First-principles data

compound, space group, case, theory, result, expt.
YNi₂P₂ (yttrium nickel phosphide), I4/mmm, -, PBE, D(E) averaged from about 0.2 eV below to about 0.2 eV above EF 0.299 states/eV per atom, -
HfTiN (hafnium titanium nitride), Pmn2₁, -, BLYP, D(E) averaged from about 0.2 eV below to about 0.2 eV above EF 0.507 states/eV per atom, -
LiPd₂Ge (lithium palladium germanide), Fm3̄m, on the lattice of LiPd2Sn, optB88-vdW, D(E) averaged from about 0.2 eV below to about 0.2 eV above EF 0.553 states/eV per atom; ⟨vF⟩ 5.816 10⁵ m/s, -
cubic Laves phase CaPd₂, -, -, revPBE, D(E) averaged from about 0.2 eV below to about 0.2 eV above EF 0.560 states/eV per atom, -
C1 Hf1 N2 Zr2, P3̄m1, on the lattice of HfNb2CN2, PW91, D(E) averaged from about 0.2 eV below to about 0.2 eV above EF 0.269 states/eV per atom, -
TaSb2, I4/mcm, -, LDA, D(E) averaged from about 0.2 eV below to about 0.2 eV above EF 0.604 states/eV per atom, -
4H-Ag, -, -3% biaxial strain in the (0001) plane, PBE, D(E) averaged from about 0.2 eV below to about 0.2 eV above EF 0.273 states/eV per atom; ⟨vF⟩ 13.92 10⁵ m/s; ⟨σ∥⟩ (tension positive) -6.739 GPa, -
Al3P2Sb, P3m1, on the lattice of Al3P2As, LDA, D(E) averaged from about 0.2 eV below to about 0.2 eV above EF 0.070 states/eV per atom, -
γ-TiAl, P4/mmm, -0.8% uniaxial strain along [110], LDA, D(E) averaged from about 0.2 eV below to about 0.2 eV above EF 0.912 states/eV per atom; ⟨vF⟩ 3.678 10⁵ m/s; direction-averaged Drude plasma frequency 5.020 eV; orientation-averaged ρλ product 8.367 10⁻¹⁶ Ω m²; E_strain 0.279 meV/atom; longitudinal stress in uniaxial tension (+) or compression (−) -0.753 GPa, -
LaRu2Si2, I4/mmm, -, PBE, D(E) averaged from about 0.2 eV below to about 0.2 eV above EF 0.468 states/eV per atom, -
Ti2VCN2, I4mm, -, PBE, D(E) averaged from about 0.2 eV below to about 0.2 eV above EF 0.452 states/eV per atom, -
B2 YZn, Pm3̄m, -, LAK, D(E) averaged from about 0.2 eV below to about 0.2 eV above EF 0.802 states/eV per atom; ⟨vF⟩ 4.428 10⁵ m/s, -
NbPt₂ intermetallic, Immm, on the lattice of VPt2, PBEsol, D(E) averaged from about 0.2 eV below to about 0.2 eV above EF 0.465 states/eV per atom; ⟨vF⟩ 6.861 10⁵ m/s, -
NaCl-type HgS, -, -, PBE, D(E) averaged from about 0.2 eV below to about 0.2 eV above EF 0.445 states/eV per atom; ⟨vF⟩ 5.554 10⁵ m/s, -
B1 ZrC, -, at 1.5 GPa, r2SCAN, D(E) averaged from about 0.2 eV below to about 0.2 eV above EF 0.133 states/eV per atom, -
anti-CdI2-type Ta₂C, -, -2.4% biaxial strain in the (0001) plane, r2SCAN, D(E) averaged from about 0.2 eV below to about 0.2 eV above EF 0.215 states/eV per atom; direction-averaged Drude plasma frequency 3.931 eV; in-plane Drude plasma frequency 3.860 eV; unscreened plasma frequency along c 4.069 eV; orientation-averaged ρλ product 21.26 10⁻¹⁶ Ω m²; resistivity–mean free path product in the basal plane 21.77 10⁻¹⁶ Ω m², -
hcp Zn, P63/mmc, at 8 GPa, PBEsol, D(E) averaged from about 0.2 eV below to about 0.2 eV above EF 0.189 states/eV per atom; G_VRH 57.86 GPa; modulus of elasticity (Hill average) 149.7 GPa; elastic stiffness c11 270.8 GPa; elastic stiffness c12 86.93 GPa; elastic stiffness c13 87.45 GPa, "Zn (P63/mmc) at ambient pressure: Young's modulus = 101.8 GPa (single crystal, Hill average of measured single-crystal constants); Zn (hcp, P63/mmc) at ambient pressure: shear modulus = 37.3 GPa, C11 = 163 GPa (single crystal, 298 K), C12 = 34.2 GPa, C13 = 50.8 GPa (single crystal, 298 K)"
B20 PtAl, -, -, PW91, D(E) averaged from about 0.2 eV below to about 0.2 eV above EF 0.183 states/eV per atom, -
rock salt InTe, -, -, vdW-DF-C09, D(E) averaged from about 0.2 eV below to about 0.2 eV above EF 0.472 states/eV per atom; ⟨vF⟩ 9.803 10⁵ m/s, -
B2 ZrRu, Pm3̄m, -, PBEsol, D(E) averaged from about 0.2 eV below to about 0.2 eV above EF 0.307 states/eV per atom; ⟨vF⟩ 6.949 10⁵ m/s; direction-averaged Drude plasma frequency 4.959 eV; orientation-averaged ρλ product 15.74 10⁻¹⁶ Ω m², -
VPdSi (vanadium palladium silicide), P4/nmm, -, PBEsol, D(E) averaged from about 0.2 eV below to about 0.2 eV above EF 0.963 states/eV per atom; direction-averaged Drude plasma frequency 4.043 eV; in-plane Drude plasma frequency 4.710 eV; unscreened plasma frequency along c 2.166 eV; orientation-averaged ρλ product 10.09 10⁻¹⁶ Ω m²; resistivity–mean free path product in the basal plane 7.552 10⁻¹⁶ Ω m², -
Pt, Fm3̄m, -, LDA, D(E) averaged from about 0.2 eV below to about 0.2 eV above EF 1.798 states/eV per atom; ⟨vF⟩ 4.348 10⁵ m/s; direction-averaged Drude plasma frequency 8.890 eV; orientation-averaged ρλ product 3.441 10⁻¹⁶ Ω m², plasma energy = 5.1 eV
LiCd₂P₂ (lithium cadmium phosphide), I4/mmm, on the lattice of LiCu2P2, PBEsol, D(E) averaged from about 0.2 eV below to about 0.2 eV above EF 0.383 states/eV per atom; direction-averaged Drude plasma frequency 5.352 eV; in-plane Drude plasma frequency 4.258 eV; unscreened plasma frequency along c 7.048 eV; orientation-averaged ρλ product 12.24 10⁻¹⁶ Ω m²; resistivity–mean free path product in the basal plane 17.92 10⁻¹⁶ Ω m², -
SrCu₂P₂ (strontium copper phosphide), I4/mmm, on the lattice of SrCu2As2, LDA, D(E) averaged from about 0.2 eV below to about 0.2 eV above EF 0.414 states/eV per atom, -